DFT results

Q: What does r²SCAN give for Zr2Ta4S (space group P4/nmm)?
A: The calculated density is 11.73 g/cm³, the cohesive energy is 7.04 eV atom⁻¹ and the N(EF) is 0.995 per eV per atom.

Task: estimate the r²SCAN result for NaO₆SiSrTa (space group F4̄3m).
Answer: calculated density 6.42 g/cm³, energy relative to competing phases 97 meV/atom and cohesive energy 6.24 eV atom⁻¹

Q: What does r²SCAN give for CaGa₃NiSc (space group I4̄m2)?
A: The total magnetic moment per atom is 0.0 Bohr magnetons per atom.

In the lab, YN (Fm-3m) shows a cohesive energy of 1197 kJ/mol, or 6.203 eV per atom (heats of formation). In the lab, YN (cubic, Fm-3m) shows a density of 5.9 g/cm³ (theoretical density).
Task: estimate the r²SCAN result for yttrium nitride (YN) (space group P6₃/mmc).
Answer: calculated density 4.98 g/cm³, energy relative to competing phases 105 meV/atom and cohesive energy 6.31 eV atom⁻¹

Q: What does r2SCAN+rVV10 give for CoTe (space group P4/nmm)?
A: The K0 is 31 GPa.

Q: What does r²SCAN give for CuPt2O3 (space group C2/m) (remark: the magnetic order is undecided)?
A: The maximum on-site magnetic moment is 0.73 Bohr magnetons, the saturation magnetization is 0.00 T, the absolute spin polarisation at the Fermi level is 0.00 % and the energy change from FM to the most stable non-FM ordering is -4 meV per magnetic atom.

Experiment gives InTe (I4/mcm) a thermal conductivity of 0.5 W/(m K) (300 K, lattice part, approximate) and a thermal conductivity of 1.2 W/(m K) (single crystal, along c, 300 K, less the electrons' part, PPMS thermal transport option).
Q: What does Boltzmann equation in PET-MAD, on a structure that the potential relaxed and DFT didn't give for indium monotelluride (InTe) (space group R3m) (temperature: 300)?
A: The coherence fraction κC/κL at room temperature (MLIP, BTE) is 0.44 %, the MLIP-BTE ratio of four-phonon to total scattering for heat-conducting modes at room temperature is 16.2 %, the κ-weighted median phonon MFP (MLIP, BTE, 300 K) is 86.5 nm, the κph(300 K) along a from Boltzmann transport with a machine-learned force field is 7.71 W/(m·K), the κL along b at room temperature (BTE, MLIP) is 7.71 W/(m·K) and the κL along c at room temperature (MLIP-BTE) is 0.91 W/(m·K).

Q: What does r2SCAN+rVV10 give for BeO₄₈Si₂₁V₂ (space group C2)?
A: The K0 is 39 GPa.

Q: What does r²SCAN give for GeO₈Si₃ (space group P3₂21)?
A: The volume is 13 Å³ per atom.

Task: estimate the r²SCAN result for Ag₇Se₈Sr₄ (space group P3m1).
Answer: E_f -1.0 eV atom⁻¹

Q: What does r2SCAN+rVV10 give for In₂MgSb₄Sn (space group I4̄2m)?
A: The Wulff-averaged surface energy is 0.60 J m⁻², the fraction of the Wulff shape covered by the predominant {hkl} family is 40 %, the flatness of the Wulff construction is 1, the equilibrium crystal shape (ECS) elongation is 1.01, the sphericity of the Wulff shape is 0.96 and the formation energy of a 5 nm nanoparticle is -0.034 eV atom⁻¹.

Task: estimate the r²SCAN result for Ir₄SrZn₈ (space group I4/mmm).
Answer: calculated density 11.06 g/cm³, energy relative to competing phases 15 meV/atom, cohesive energy 3.56 eV atom⁻¹ and N(EF) 0.35 per eV per atom

Q: What does r2SCAN+rVV10 give for S₃₉Si₂₀ (space group P1)?
A: The E_f is -0.7 eV atom⁻¹.

Q: What does r²SCAN give for H in an interstitial position (Hᵢ) in CoScTe (space group F4̄3m)?
A: The binding energy Eb of one inserted H atom is -1.12 eV, the change in cell volume induced by one extra hydrogen atom is 7.1 Å3 and the difference in total cell magnetic moment (with minus without one interstitial H atom) is 1 Bohr magnetons.

Task: estimate the r²SCAN result for Cu2GaS3 (space group Fdd2).
Answer: E_f -0.6 eV atom⁻¹

Q: What does r2SCAN+rVV10 give for the (0001) surface of MgInTe2 (space group R-3m)?
A: The ionisation energy is 6.3 eV.

Q: What does r2SCAN+U give for Ca4Ni3FeO8 (space group R-3m)?
A: The computed energy band gap is 2.6 eV.

Q: What does r²SCAN give for O₄SbTa (space group Pnna)?
A: The shear modulus is 52 GPa and the Young's modulus is 134 GPa.

Q: What does r²SCAN give for Ga₂Ge₃TeZr₃ (space group Pmmn)?
A: The calculated density is 7.19 g/cm³, the cohesive energy is 4.74 eV atom⁻¹ and the N(EF) is 0.398 per eV per atom.

Task: estimate the r²SCAN result for He in an interstitial position (Heᵢ) in CsHf₄N₉Ta₂ (space group P1̄).
Answer: binding energy Eb of one inserted He atom -0.02 eV, change in cell volume induced by one extra helium atom 0.4 Å3 and difference in total cell magnetic moment (with minus without one interstitial He atom) 0.00 Bohr magnetons

Task: estimate the r²SCAN result for BGa₃O₆ (space group Pnma).
Answer: EST (hole) 0.81 eV and ε_STH − ε_VBM 2.02 eV

Q: What does r²SCAN give for the (112̄6) face of La₄O₁₂Ti₃ (space group R3̄)?
A: The surface energy σ is 1.1 J m⁻².

Q: What does r2SCAN+rVV10 give for Al₂AsCs₂RbSe₃ (space group Pnma)?
A: The volume is 33 Å³ per atom.

Q: What does HSE give for Sb₂Se₃Te (space group P2₁/m)?
A: The computed energy band gap is 0.5 eV.